Computed values

[HSE06@PBE] SiO2 (Ima2), +0.75% biaxial strain in the (100) plane: calculated band gap = 7.4 eV [experimental value: unstrained SiO2 (quartz, P3121): band gap = 9.0 eV (approximate)]
[PBE] wurtzite magnesium oxide (P6₃mc): calculated band gap = 3.4 eV [experimental value: MgO (rock-salt, Fm-3m): band gap = 7.8 eV (approximate)]
[HSE06@PBE] Tl₂TeCl₆ (Fm3̄m), +1.5% (001) biaxial strain: calculated band gap = 3.0 eV
[PBE] rock-salt barium sulfide (Fm3̄m), uniaxial ε_[001] = +2%, ε⊥ = 0: calculated band gap = 2.2 eV [experimental value: unstrained BaS (rock salt, Fm-3m): band gap = 3.8 eV]
[B3PW91] PbSiBr₆ (C2): calculated band gap = 3.3 eV
[GW (G0W0@PBE)] ZnTe (zinc telluride): calculated band gap = 1.8 eV [experimental value: band gap = 2.26 eV (cubic, 300 K)]
[PBE] AlV₄C₃ MAX phase, +4.5% (0001) biaxial strain: calculated band gap = 0.0 eV
[GW (G0W0@PBE)] ordered In₀.₅Ga₀.₅N (P4̄m2): calculated band gap = 0.9 eV [experimental value: In0.5Ga0.5N (alloy, wurtzite, P63mc): band gap = 1.75 eV (film, 295 K, optical absorption)]